Cd1 Pb1 Te2 (Cm) / rev-vdW-DF2 / enthalpy of formation -0.23 eV atom⁻¹
Ge3 Pb1 (P6_3mc) / GGA-PBEsol / enthalpy of formation 0.22 eV atom⁻¹
Pb9 Si1 (R3m) / PET-OMAD-S (machine-learned potential) / enthalpy of formation 0.32 eV atom⁻¹
Ga3 In1 O8 Zn2 (R-3m) / GGA-PBE (remark: doubtful: it includes the strain energy of another functional's geometry) / enthalpy of formation -1.67 eV atom⁻¹
half-Heusler ScNiSb (F-43m) / PET-OMat-S (machine-learned potential) / enthalpy of formation -0.88 eV atom⁻¹
Ag7 Au1 In1 Pb1 (Pm) / vdW-DF-C09 / enthalpy of formation 0.10 eV atom⁻¹
TiSn2S3Se3, sheet / WC / enthalpy of formation -0.60 eV atom⁻¹
C2 Cd1 Sn1 Ti4 (P-6m2) / TPSS (remark: doubtful: it includes the strain energy of another functional's geometry) / enthalpy of formation -0.71 eV atom⁻¹
Al1 B2 P3 (Cmcm) / rev-vdW-DF2 / enthalpy of formation 0.09 eV atom⁻¹
O1 S4 Sn5 (I4/mmm) / MACE-MPA-0 (machine-learned potential) / enthalpy of formation -0.47 eV atom⁻¹
Sr2SbTaO6 (I4/m) / r2SCAN meta-GGA (remark: doubtful: it includes the strain energy of another functional's geometry) / enthalpy of formation -2.70 eV atom⁻¹
CdZnTe2 (P63mc) / r2SCAN meta-GGA (remark: doubtful: it includes the strain energy of another functional's geometry) / enthalpy of formation -0.54 eV atom⁻¹
Cd1 Sc1 V1 (I4mm) / AM05 (remark: doubtful: it includes the strain energy of another functional's geometry) / enthalpy of formation 0.14 eV atom⁻¹
ordered Zr0.8Ti0.2N (R-3m) / GGA-PBEsol / enthalpy of formation -1.94 eV atom⁻¹
Hf1 O6 Sr2 Ti1 (C2/m) / GGA-PBE (remark: doubtful: it includes the strain energy of another functional's geometry) / enthalpy of formation -3.21 eV atom⁻¹
SnTeO4 (Cmmm) / MACE-MPA-0+D3(BJ) (machine-learned potential) / enthalpy of formation -1.47 eV atom⁻¹
Hf1 S8 Sn2 Ti1 (C2/m) / MACE-MPA-0+D3(BJ) (machine-learned potential) / enthalpy of formation -1.01 eV atom⁻¹
WReS2Se2 (Pm) / r2SCAN meta-GGA (remark: doubtful: it includes the strain energy of another functional's geometry) / enthalpy of formation -0.48 eV atom⁻¹
BiSc3Se2Te4 (R3m) / DFT-LDA (remark: doubtful: it includes the strain energy of another functional's geometry) / enthalpy of formation -1.10 eV atom⁻¹
Mo1 Nb1 S4 (Cmmm) / PET-OMat-S (machine-learned potential) / enthalpy of formation -0.66 eV atom⁻¹
Co1 Ni1 Pd1 Pt1 (Pmmm) / GGA-PBEsol / enthalpy of formation 0.00 eV atom⁻¹
B2 TiRu (Pm-3m) / LAK / enthalpy of formation -0.89 eV atom⁻¹; vs measured: formation enthalpy -154 kJ/mol (calorimetry)
H4 Hf1 Sc1 (R-3m) / r2SCAN meta-GGA (remark: doubtful: it includes the strain energy of another functional's geometry) / enthalpy of formation -0.67 eV atom⁻¹
TiS (Cmcm) / PET-MAD-S 1.6 (machine-learned potential) / enthalpy of formation -1.62 eV atom⁻¹; vs measured: TiS (NiAs type, P63/mmc): formation enthalpy -271.96 kJ/mol (298 K)
Br1 Cl1 In1 K1 (Amm2) / r2SCAN+rVV10 (remark: doubtful: it includes the strain energy of another functional's geometry) / enthalpy of formation -1.53 eV atom⁻¹
LaGd3O6 (P3m1) / GGA-PBE / enthalpy of formation -3.40 eV atom⁻¹
Mo3 Re1 S7 Se1 (P3m1) / PBE+D3(BJ) / enthalpy of formation -0.82 eV atom⁻¹
rock salt hafnium nitride / rev-vdW-DF2 / enthalpy of formation -2.02 eV atom⁻¹; vs measured: formation enthalpy -88.2 kcal/mol (B1, 298 K)
In3 Na5 O4 (Pmm2) / GGA-PBE / enthalpy of formation -1.02 eV atom⁻¹
CaAgIn10 (P6/mmm) / PET-OMAD-S (machine-learned potential) / enthalpy of formation 0.11 eV atom⁻¹
Hg1 Mn1 S2 (P3m1) / DFT-LDA (remark: not the ground state) / enthalpy of formation -0.39 eV atom⁻¹
In1 O3 Ti1 (R3c) / DFT-LDA / enthalpy of formation -2.48 eV atom⁻¹